Computed values

According to r2SCAN meta-GGA, ScAu2Al4 (space group #62) has a computed Eg of 0.00 eV.
At the HSE06 hybrid DFT level, K2Na2NpO4 (space group #12) shows a computed Eg of 1.90 eV.
At the HSE06 hybrid DFT level, C12H9BrCl2N2O4 (space group #2) shows a computed Eg of 4.08 eV.
At the HSE06 hybrid DFT level, Y3AgSiSe7 (space group #173) shows a computed Eg of 2.42 eV.
At the HSE06 hybrid DFT level, Ba2PdUS6 (space group C2/m) shows a computed Eg of 1.20 eV.
According to HSE06 hybrid DFT, C16H18OS (space group #2) has a computed Eg of 4.82 eV.
According to HSE06 hybrid DFT, CrTi3Sn2(PO4)6 (space group R3) has a computed Eg of 1.24 eV.
At the HSE06 hybrid DFT level, Ag3SbCl2F6 (space group #12) shows a computed Eg of 2.96 eV.
At the r2SCAN meta-GGA level, Ta5Nb4Ir (space group P4/mmm) shows a computed Eg of 0.00 eV.
In the lab, SrAl2O4 (P21) shows a band gap of 6.5 eV. According to HSE06 hybrid DFT, strontium monoaluminate (space group #178) has a computed Eg of 5.67 eV.
At the HSE06 hybrid DFT level, Np2AsH2S (space group #164) shows a computed Eg of 0.00 eV.
At the HSE06 hybrid DFT level, KHgSbBr6 (space group #149) shows a computed Eg of 2.79 eV.
At the r2SCAN meta-GGA level, Am3Si2B6O16 (space group #2) shows a computed Eg of 0.88 eV.
According to HSE06 hybrid DFT, BaSnGeO5 (space group #15) has a computed Eg of 4.06 eV.
According to r2SCAN meta-GGA, BaSr2Zn6 (space group P6/mmm) has a computed Eg of 0.00 eV.
At the HSE06 hybrid DFT level, Na3ScTi2Se6 (space group #12) shows a computed Eg of 1.80 eV.
According to HSE06 hybrid DFT, C18H14N2O4 (space group P-1) has a computed Eg of 4.04 eV.
According to r2SCAN+U, MoP2O7 (space group #5) has a computed Eg of 1.51 eV.
At the HSE06 hybrid DFT level, C26H28N4O10 (space group P-1) shows a computed Eg of 2.61 eV.
According to r2SCAN+U+rVV10, LaFe2Br8 (space group #8) has a computed Eg of 1.19 eV.
At the r2SCAN meta-GGA level, La3Mg2Ga (space group #65) shows a computed Eg of 0.00 eV.
At the HSE06 hybrid DFT level, Ba4ZnIr3O12 (space group #166) shows a computed Eg of 0.55 eV.
According to r2SCAN meta-GGA, GdHfN2 (space group #166) has a computed Eg of 0.00 eV.
At the HSE06 hybrid DFT level, Li2NiCl4 (space group Cmmm) shows a computed Eg of 4.43 eV.
According to HSE06 hybrid DFT, PuHCl3 (space group #2) has a computed Eg of 3.23 eV.
At the HSE06 hybrid DFT level, Cs2Ag2Ni(SCN)6·2H2O (space group #14) shows a computed Eg of 4.36 eV.
At the HSE06 hybrid DFT level, HgBiSb (space group #12) shows a computed Eg of 0.00 eV.
At the r2SCAN meta-GGA level, LaNi9Ge2 (space group #141) shows a computed Eg of 0.00 eV.
According to r2SCAN meta-GGA, Rh5Cu5B2 (space group #216) has a computed Eg of 0.00 eV.
At the r2SCAN+rVV10 level, K2NbCl4F2 (space group C2/m) shows a computed Eg of 1.29 eV.
At the HSE06 hybrid DFT level, Rb2In2(Te4O10)(TeO3)2 (space group P-1) shows a computed Eg of 4.31 eV.
According to r2SCAN meta-GGA, Na3ZrV2S6 (space group #12) has a computed Eg of 0.44 eV.